Q: What does PET-OMat-S (machine-learned potential) give for Pd3Ni in I4/mmm?
A: The single-crystal elastic constant C44 is 78.09 GPa, the ν_VRH is 0.363, the longitudinal sound velocity v_l (polycrystalline) is 4.486 km s⁻¹, the polycrystalline shear wave velocity is 2.078 km s⁻¹ and the elastic Debye temperature θ_D is 287.2 K.

Task: estimate the MACE-MPA-0 (machine-learned potential) result for CuTiZr in P4/nmm.
Answer: single-crystal elastic constant C44 52.60 GPa, ν_VRH 0.334, longitudinal sound velocity v_l (polycrystalline) 4.869 km s⁻¹, polycrystalline shear wave velocity 2.431 km s⁻¹ and elastic Debye temperature θ_D 313.1 K

Task: estimate the SevenNet-0 (machine-learned potential) result for HgAg₂GeSe₄ in I4̄2m.
Answer: single-crystal elastic constant C44 10.75 GPa, ν_VRH 0.408, longitudinal sound velocity v_l (polycrystalline) 3.059 km s⁻¹, polycrystalline shear wave velocity 1.207 km s⁻¹ and elastic Debye temperature θ_D 134.5 K

Task: estimate the MACE-MPA-0 (machine-learned potential) result for Ru7Co3 in P-6m2.
Answer: single-crystal elastic constant C44 139.9 GPa and ν_VRH 0.252

Task: estimate the MACE-MPA-0 (machine-learned potential) result for Bi₂La₃Te in P3̄m1.
Answer: single-crystal elastic constant C44 39.63 GPa, ν_VRH 0.270, longitudinal sound velocity v_l (polycrystalline) 3.347 km s⁻¹, polycrystalline shear wave velocity 1.878 km s⁻¹ and elastic Debye temperature θ_D 188.1 K

In experiments on PbS (Fm-3m), the C44 is 24.8 GPa (cubic), the Poisson's ratio is 0.27 (cubic, polycrystal, 293 K), the longitudinal speed of sound is 3.649 km/s (295 K, Voigt-Reuss-Hill average of measured elastic constants), the transverse speed of sound is 1900 m/s (300 K, ultrasonic pulse-echo) and the Debye temperature is 229 K (rock salt, 300 K).
Q: What does PET-OMat-S (machine-learned potential) give for B1 PbS?
A: The single-crystal elastic constant C44 is 41.07 GPa, the ν_VRH is 0.272, the longitudinal sound velocity v_l (polycrystalline) is 3.384 km s⁻¹, the polycrystalline shear wave velocity is 1.893 km s⁻¹ and the elastic Debye temperature θ_D is 209.0 K.

Task: estimate the MACE-MPA-0 (machine-learned potential) result for V₂HfBaO₈ in P3̄m1.
Answer: single-crystal elastic constant C44 28.34 GPa and ν_VRH 0.309

Q: What does DFT-PBEsol give for Sn₂Pb₃SeTe₄ in I4/mmm?
A: The single-crystal elastic constant C44 is 13.74 GPa, the ν_VRH is 0.259, the longitudinal sound velocity v_l (polycrystalline) is 3.273 km s⁻¹, the polycrystalline shear wave velocity is 1.868 km s⁻¹ and the elastic Debye temperature θ_D is 195.8 K.

Task: estimate the MACE-MPA-0 (machine-learned potential) result for Zr5Mo in P4/mmm.
Answer: single-crystal elastic constant C44 30.61 GPa, ν_VRH 0.386, longitudinal sound velocity v_l (polycrystalline) 4.343 km s⁻¹, polycrystalline shear wave velocity 1.875 km s⁻¹ and elastic Debye temperature θ_D 225.8 K

Q: What does SevenNet-0 (machine-learned potential) give for Cd6SSe5 in P31m?
A: The single-crystal elastic constant C44 is 11.71 GPa, the ν_VRH is 0.368, the longitudinal sound velocity v_l (polycrystalline) is 3.481 km s⁻¹, the polycrystalline shear wave velocity is 1.589 km s⁻¹ and the elastic Debye temperature θ_D is 172.9 K.

Task: estimate the DFT-r2SCAN result for Hg₃BeTe₄ in I4̄2m.
Answer: single-crystal elastic constant C44 24.94 GPa, ν_VRH 0.319, longitudinal sound velocity v_l (polycrystalline) 3.060 km s⁻¹, polycrystalline shear wave velocity 1.578 km s⁻¹ and elastic Debye temperature θ_D 166.2 K

Q: What does MACE-MPA-0 (machine-learned potential) give for SrRuNiSi2 in I-4m2?
A: The single-crystal elastic constant C44 is 62.98 GPa, the ν_VRH is 0.207, the longitudinal sound velocity v_l (polycrystalline) is 4.905 km s⁻¹, the polycrystalline shear wave velocity is 2.981 km s⁻¹ and the elastic Debye temperature θ_D is 376.3 K.